* orthorhombic PbBaO3: HSE06 hybrid DFT calculated least direct gap 0.50 eV
* Ba4TiIr2O12 (P63mc), (10-10) surface: r2SCAN meta-GGA surface energy 0.72 J/m²
* YGa4N5 (yttrium gallium nitride) (R3m, rhombohedral): r2SCAN meta-GGA volume 12.2 Å³ per atom
* Be3Zn3P4 (beryllium zinc phosphide) (Pmm2, orthorhombic): HSE06 hybrid DFT calculated least direct gap 1.86 eV
* InAl2TiO6 (indium aluminum titanium oxide) (P-1, triclinic): r2SCAN+U net magnetic moment 0.00 μB per atom
* Ga3AlN4 (gallium aluminum nitride) (P63mc, hexagonal): the Wannier-Mott model (on r2SCAN's masses and permittivity) (remark: by the Wannier-Mott model) calculated binding energy of the exciton that the optical gap counts 0.08 eV
* Ba3IrO5 (Pnnm): r2SCAN meta-GGA density 7.57 g/cm³, energy above competing phases -1 meV/atom, cohesive energy 5.34 eV/atom, states at Fermi level 0.21 per eV per atom
* CuMoO3 (copper molybdenum oxide) (C2/c, monoclinic): r2SCAN+rVV10 formation energy -1.62 eV per atom
* Y2Zr4O11 (Cc): r2SCAN meta-GGA bulk modulus 208 GPa
* WSi3 (tungsten silicide) (I4/mmm, tetragonal): r2SCAN meta-GGA density 7.62 g/cm³, energy above competing phases 308 meV/atom, cohesive energy 5.42 eV/atom, states at Fermi level 0.22 per eV per atom
* ScTiSi (P4/nmm): r2SCAN meta-GGA (remark: the magnetic order is undecided) net magnetic moment 0.17 μB per atom
* ScOBr (P4/nmm, tetragonal): r2SCAN+D4 volume 18.2 Å³ per atom [expt.: ScOBr (Pmmn): volume = 20.36 Å³/atom (293 K, diffraction)]
* Ti4Mn2N (titanium manganese nitride) (Fd-3m, cubic): r2SCAN meta-GGA bulk modulus 122 GPa
* SiN2 (Pa-3), (100) surface: r2SCAN+rVV10 ionization potential 6.14 eV
* Rb3SeS2 (Pbam, orthorhombic): GW (G₀W₀@HSE06) calculated band gap 3.65 eV
* Ti2Co2H (titanium cobalt hydride) (Cmce, orthorhombic): a learned potential, quasi-harmonic to first order, on a structure that the potential relaxed and DFT didn't mean linear thermal expansion at 300 K by a learned potential 10.2 10⁻⁶/K, mean Grüneisen parameter at 300 K by a learned potential 1.64, thermal pressure coefficient at 300 K by a learned potential 4.81 MPa/K, thermal expansion along a at 300 K by a learned potential 31.3 10⁻⁶/K, thermal expansion along b at 300 K by a learned potential -23.3 10⁻⁶/K, thermal expansion along c at 300 K by a learned potential 22.7 10⁻⁶/K
* Zr2Nb6Mn9Be2 (P-6m2), (10-14) surface: r2SCAN meta-GGA surface energy 2.24 J/m²
* Sr5GeAs2 (Pnma): r2SCAN meta-GGA density 3.99 g/cm³, energy above competing phases 13 meV/atom, cohesive energy 3.40 eV/atom
* PdH2S4O14 (P21/c, monoclinic): r2SCAN+rVV10 gain of the lowest order found, collinear or not, over the try's own 0.0 meV per magnetic atom, gain of a non-collinear order with the crystal held 0.0 meV per magnetic atom, gain of a non-collinear order over the lowest collinear one 0.0 meV per magnetic atom, gain of a non-coplanar order over the lowest flat or collinear one 0.0 meV per magnetic atom, lead of the lowest order, collinear or not, over parallel spins 0.0 meV per magnetic atom, magnetisation with spins free to turn 0.09 T
* Fe-Rh-Ir compound Fe4Rh3Ir9 (P4/mmm, tetragonal): r2SCAN meta-GGA bulk modulus 293 GPa
* MgFe4O5 (magnesium iron oxide) (P-1, triclinic): r2SCAN+U bulk modulus 164 GPa [expt.: Mg0.2Fe0.8O (alloy, NaCl-type cubic, Fm-3m): bulk modulus = 148 GPa (300 K, hydrostatic static compression)]
* Fe2VO5 (P-1): r2SCAN+U shear modulus 52 GPa, Young's modulus 138 GPa
* MnPd4H (manganese palladium hydride) (Cmmm, orthorhombic), double counting: fixed, bands: r2scan, kelvin: 600: r2SCAN+DMFT at 600 K with a fixed double counting, paramagnetic paramagnet's gap by DMFT 0.0 eV, paramagnet's largest lasting local moment along one axis by DMFT 4.22 μB, largest instantaneous local moment along one axis by DMFT 4.29 μB
* Mn2TiSi (manganese titanium silicide) (P4/mmm, tetragonal): r2SCAN meta-GGA formation energy -0.38 eV per atom